Calculated properties

Q: What does r²SCAN+D3(BJ) give for ordered Ga0.875Al0.125As0.875Sb0.125 [R3m, no. 160]?
A: The heat of formation is -0.4 eV/atom.

Task: estimate the mBEEF result for D019 YAl3 [P63/mmc].
Answer: heat of formation -0.5 eV/atom
In experiments on it, the formation enthalpy is -185.6 kJ/mol (Calvet calorimetry).